Formula	Symmetry	System	Theory	Remark	Result	measured
vanadium aluminum carbide MAX phase	P63/mmc	at 3 gigapascals	DFT-PBEsol	-	density of states within about 0.2 eV of the Fermi level 0.534 states/eV per atom	-
orthorhombic TiIrO4	Cmmm	uniaxial [001] strain of +2%, laterally clamped	DFT (LDA)	-	density of states within about 0.2 eV of the Fermi level 0.376 states/eV per atom	-
TiVS4	P-3m1	on the lattice of TiSnS4	PBE+D3(BJ)	doubtful	density of states within about 0.2 eV of the Fermi level 0.399 states/eV per atom; spin polarisation near the Fermi level 80.14 %	-
TiZrN2	P-6m2	-	DFT-PBE	-	density of states within about 0.2 eV of the Fermi level 0.289 states/eV per atom	-
stannite copper manganese tin sulfide	-	-0.75% (100) biaxial strain	DFT-PBE	-	density of states within about 0.2 eV of the Fermi level 0.119 states/eV per atom; spin polarisation near the Fermi level 17.83 %; largest spin moment on one atom 4.107 μB; energy relative to the unstrained cell 0.537 meV/atom; mean in-plane stress, positive in tension -0.475 GPa	Cu2MnSnS4 (I-42m): ordered moment = 4.28 μB (for Mn, at 2 K, by neutron diffraction, on a single crystal)
rhombohedral Hf4CN3	R-3m	uniaxial strain ε = +1% along [0001]	DFT-PBEsol	-	density of states within about 0.2 eV of the Fermi level 0.273 states/eV per atom; energy relative to the unstrained cell 1.323 meV/atom; uniaxial stress, positive in tension 3.815 GPa	-
iron(II) chromate	-	two-dimensional structure	WC	-	density of states within about 0.2 eV of the Fermi level 1.054 states/eV per atom; spin polarisation near the Fermi level -20.93 %; largest spin moment on one atom 1.824 μB	-
orthorhombic MoPAs	Cmc21	uniaxial strain ε = +1.2% along [100]	DFT (r2SCAN)	-	density of states within about 0.2 eV of the Fermi level 0.170 states/eV per atom; energy relative to the unstrained cell 1.701 meV/atom; uniaxial stress, positive in tension 2.841 GPa	-
CdI2-type platinum diselenide	-	at 1 gigapascals	DFT (LDA)	-	density of states within about 0.2 eV of the Fermi level 0.258 states/eV per atom	-
Ni3Cu	Cmmm	-	DFT (LDA)	-	density of states within about 0.2 eV of the Fermi level 1.393 states/eV per atom; mean Fermi velocity 2.511 10⁵ m/s; spin polarisation near the Fermi level -49.52 %; largest spin moment on one atom 0.465 μB	-
CsCl-type iron monosilicide	-	-	revPBE	doubtful	density of states within about 0.2 eV of the Fermi level 0.247 states/eV per atom	-
triclinic Pb3Si5	P1	fixed Sn3Si5 cell	r2SCAN+rVV10	-	density of states within about 0.2 eV of the Fermi level 0.428 states/eV per atom	-
cubic LiPdZn2	Fm-3m	at 5 gigapascals	DFT (r2SCAN)	-	density of states within about 0.2 eV of the Fermi level 0.287 states/eV per atom; mean Fermi velocity 11.21 10⁵ m/s; shear modulus (Hill average) 31.29 GPa; Young's modulus (Hill average) 86.59 GPa; elastic constant C11 131.6 GPa; elastic constant C12 120.3 GPa	-
orthorhombic AlB3As4	Imm2	-	GFN1-xTB (tight binding)	doubtful: it relaxed to a cell whose proportions differ from the given one's by over 8%	density of states within about 0.2 eV of the Fermi level 0.188 states/eV per atom	-
rhombohedral TaNb3C2N2	R-3m	+1.6% (0001) biaxial strain	DFT (LDA)	-	density of states within about 0.2 eV of the Fermi level 0.414 states/eV per atom	-
La2TiCoO6	Fm-3m	-	DFT (LDA)	-	density of states within about 0.2 eV of the Fermi level 0.226 states/eV per atom; spin polarisation near the Fermi level 96.64 %; largest spin moment on one atom 0.867 μB	La2TiCoO6 (P21/c): ordered moment = 2.88 μB (for Co, 1.5 K, neutron powder diffraction)
Ge2SiC	P3m1	at 0.5 GPa	rev-vdW-DF2	-	density of states within about 0.2 eV of the Fermi level 0.419 states/eV per atom; mean Fermi velocity 6.138 10⁵ m/s	-
hexagonal Th2CoAu3	P-6m2	-	r2SCAN+rVV10	-	density of states within about 0.2 eV of the Fermi level 0.840 states/eV per atom; spin polarisation near the Fermi level -25.90 %; largest spin moment on one atom 1.826 μB	-
NbZrS2Te2	-	two-dimensional structure, in-plane ε_xx = ε_yy = -1.2%	DFT (r2SCAN)	-	density of states within about 0.2 eV of the Fermi level 0.562 states/eV per atom; energy relative to the unstrained cell 2.974 meV/atom; mean in-plane stress, positive in tension -0.983 N/m	-
PbSiCSn	P3m1	on the lattice of GeSiCSn	DFT (LDA)	doubtful: the average over energy may be far from the value at the Fermi level itself, and can even change the other way	density of states within about 0.2 eV of the Fermi level 0.271 states/eV per atom	-
trigonal VTa	P-3m1	-	DFT (r2SCAN)	-	density of states within about 0.2 eV of the Fermi level 1.460 states/eV per atom; mean Fermi velocity 2.499 10⁵ m/s	-
trigonal TaWN	P3m1	fixed TaWC cell	PW91	-	density of states within about 0.2 eV of the Fermi level 0.625 states/eV per atom; mean Fermi velocity 5.827 10⁵ m/s	-
hexagonal Be3Mg	P-6m2	-	DFT-PBEsol	-	density of states within about 0.2 eV of the Fermi level 0.145 states/eV per atom	-
TaMoSe2Te2	P3m1	+1.6% biaxial strain in the (0001) plane	WC	-	density of states within about 0.2 eV of the Fermi level 0.513 states/eV per atom	-
rhombohedral Ge2C3	R3m	-0.75% (0001) biaxial strain	GFN1-xTB (tight binding)	-	density of states within about 0.2 eV of the Fermi level 0.135 states/eV per atom	-
trigonal Ge3Si2C	P3m1	-1% (0001) biaxial strain	AM05	-	density of states within about 0.2 eV of the Fermi level 0.105 states/eV per atom; energy relative to the unstrained cell 2.369 meV/atom; mean in-plane stress, positive in tension -1.969 GPa	-
rhombohedral Mn2Fe4CdPb	R-3m	fixed Mn2Fe4CdGe cell	DFT-PBE	-	density of states within about 0.2 eV of the Fermi level 1.390 states/eV per atom; spin polarisation near the Fermi level -18.28 %; largest spin moment on one atom 2.153 μB	-
cubic Laves phase TaCo2	-	-	DFT-PBEsol	-	density of states within about 0.2 eV of the Fermi level 1.431 states/eV per atom; spin polarisation near the Fermi level -22.77 %; largest spin moment on one atom 0.373 μB	-
trigonal AgGaSeTe	P3m1	-	DFT (LDA)	-	density of states within about 0.2 eV of the Fermi level 0.432 states/eV per atom	-
rhombohedral ZnAu2PbSn2	R3m	-	DFT (r2SCAN)	-	density of states within about 0.2 eV of the Fermi level 0.373 states/eV per atom	-
orthorhombic SiC3	Pmm2	at 8 gigapascals	PBE+D3	-	density of states within about 0.2 eV of the Fermi level 0.071 states/eV per atom	-
cubic CuPdNiSn	F-43m	-	DFT-PBEsol	-	density of states within about 0.2 eV of the Fermi level 0.502 states/eV per atom; mean Fermi velocity 6.953 10⁵ m/s	-